Simulation summary

1. tetragonal RbBr2F (#123): r2SCAN volume 29.8 Å³/atom
2. tetragonal CsNbO2F2 (#123), gap: G0W0: the Bethe-Salpeter equation (on r²SCAN's bands) binding energy of the lowest singlet exciton by the Bethe-Salpeter equation 0.563 eV, height of the first bright exciton above the lowest singlet 0.000 meV, total oscillator strength of the first bright exciton 1.98 per nm³, best-polarised oscillator strength of the first bright exciton 3.0 per nm³, height of the lowest singlet exciton above the lowest triplet 45.0 meV
3. cubic TlCl (thallium chloride) (#225): r2SCAN density 5.98 g/cm³, energy above competing phases 7 meV/atom, cohesive energy 2.86 eV/atom; vs lab value: density = 6.37 g/cm³ (NaCl structure); TlCl (Pm-3m): cohesive energy = 2.639 eV per atom
4. monoclinic PtSnO4 (#10), temperature: 300, grain: 20: Boltzmann equation in PET-MAD, on a structure that the potential relaxed and DFT didn't mean lattice thermal conductivity at 300 K by the Boltzmann equation in a learned potential 26.10 W/(m K), lattice thermal conductivity in its best direction at 300 K by the Boltzmann equation in a learned potential 40.92 W/(m K), lattice thermal conductivity in its worst direction at 300 K by the Boltzmann equation in a learned potential 16.95 W/(m K), ratio of the best direction's lattice thermal conductivity to the worst's at 300 K by the Boltzmann equation in a learned potential 2.41, mean lattice thermal conductivity with one isotope of each element at 300 K by the Boltzmann equation in a learned potential 26.66 W/(m K), mean width of the phonons, as a share of their frequency, at 300 K by the Boltzmann equation in a learned potential 0.9 %
5. monoclinic Ba2CaNbO5(OH) (#8): DD-r²SCANH with spin-orbit coupling excess of the least direct gap over the band gap by DD-r2SCANH 0.00 eV
6. UO3 (Pm-3m): r²SCAN+rVV10 volume 17.6 Å³/atom; vs lab value: volume = 17.82 Å³/atom (diffraction)
7. hexagonal GaGeSe (#186): r²SCAN+rVV10 volume 24.0 Å³/atom
8. orthorhombic NOF (nitrosyl fluoride) (#62): r²SCAN+D4 energy of formation -0.48 eV/atom
9. ZnSe (zinc selenide): r²SCAN+rVV10 energy of formation -0.82 eV/atom; vs lab value: formation enthalpy = -160 kJ/mol (298 K, thermochemical tables)
10. SrAs3 (C2/m): r²SCAN+rVV10 net moment 0.00 μB/atom
11. triclinic RbAlGe2Te6 (#1): HSE06 theoretical band gap 1.55 eV
12. BaZnO2 (Pnma): r2SCAN energy of formation -2.21 eV/atom